Calculated properties

- Pt2CoRu5Al8 intermetallic (space group I4/mmm, tetragonal): PBEsol average volume per atom 13.2 Å^3/atom
- Ba2Au4AgGa3 (space group P-4m2), Ge substituting for Ga (4-fold site), 1 in 12: MS0 N(E) within ~0.4 eV of E_F 0.462 states/eV per atom
- pyrite-type IrO2, Co_{Ir} center, sublattice concentration 1/16: PBEsol N(E) within ~0.4 eV of E_F 0.611 states/eV per atom
- ordered WSe1.5Te0.5, S_{Se} center (site 1 of 3) in a sheet, dopant: S, 5.56%: r2SCAN calculated occupied-unoccupied gap 0.154 eV
- scandium zirconium silicide (ScZrSi) (space group P4/nmm, tetragonal), (100) facet, 4.0 Å thick film: SOGGA electron work function 3.08 eV
- BaNOY (space group Pca2_1, orthorhombic): HSE06 calculated lowest direct band-gap energy E_dir 2.939 eV
- Ni5Hg intermetallic (space group Cmmm, orthorhombic): SevenNet-0 (machine-learned potential) bulk elastic modulus 150 GPa
- zirconium titanium nitride (Zr2TiN) (space group P6_3/mmc, hexagonal), (11-20) facet, 7.9 Å thick film: HISS calculated energy band gap 0.00 eV
- MgRhIn2 intermetallic (space group Cmcm, orthorhombic), (001) facet, 16.8 Å thick film: MS-PBEl calculated energy band gap 0.00 eV
- plutonium tungsten carbide (PuWC2) (space group Pnma, orthorhombic): PBEsol a 5.638 Å, unit cell dimension b 3.207 Å, lattice parameter c 10.88 Å [expt.: a = 5.621, b = 3.245, c = 10.877 Å (on the paper's own axes)]
- Hf3Zr3C4N2 (space group P-3m1), S substituting for N, 1 in 6: HSE06 N(E) within ~0.4 eV of E_F 0.154 states/eV per atom
- ordered Mg0.2Zn0.2Cd0.6S0.2Te0.8 (space group Cc, monoclinic): GW (G₀W₀@PBEsol) calculated energy band gap 1.49 eV
- ordered ZnS0.125Se0.875 (space group P1, triclinic), Fe_{Zn} center (site 3 of 6), sublattice concentration 1/24: r²SCAN+rVV10 cell spin magnetic moment 4 Bohr magnetons, largest local spin magnetic moment μ_spin 3.430 Bohr magnetons
- ordered Mg0.5Zn0.5O (space group P-42_1m, tetragonal), V_{O}⁰ center (next to 3 Mg and 1 Zn), supercell of 32 atoms: SG4 calculated max. energy gap near E_F 1.091 eV, calculated occupied-unoccupied gap 1.091 eV [expt.: Mg0.5Zn0.5O (alloy): band gap = 4.5 eV (film, metastable solid solution)]
- barium palladium phosphide (BaPd2P4) (space group I4/mmm, tetragonal): r²SCAN-L E_form -0.69 eV atom⁻¹
- potassium silver vanadium sulfide (K2AgVS4) (space group Fddd, orthorhombic), (010) facet, 9.6 Å thick film: r2SCAN surface formation energy 0.28 J/m^2